First-principles data

compound  symmetry  experiment  theory  theoretical E$_{gap}$ [eV]
β-K2SO4-type Cs$_{2}$SeO$_{4}$  -  -  DFT-HSE06  6.08
cubic In$_{2}$CaO$_{4}$  Fd$\bar{3}$m, No. 227  In2CaO4 (orthorhombic, Pnma): band gap = 3.88 eV (powder, diffuse reflectance)  r²SCAN+rVV10  2.62
triclinic C$_{4}$H$_{2}$ON$_{3}$ClF$_{6}$  P$\bar{1}$, No. 2  -  GW (G0W0@r²SCAN)  6.49
trigonal VAgRb$_{2}$Cl$_{6}$  P$\bar{3}$m1, No. 164  -  DFT-HSE06  2.78
double perovskite NbLuBa$_{2}$O$_{6}$  -  -  DFT-HSE06  4.53
orthorhombic UGdSe$_{4}$  Imm2, No. 44  -  DFT-HSE06  0.00
monoclinic AlNaK$_{2}$O$_{3}$  C2/m, No. 12  -  DFT-r2SCAN  3.60
rhombohedral Al$_{4}$B$_{6}$O$_{15}$  R3, No. 146  -  evGW0  9.70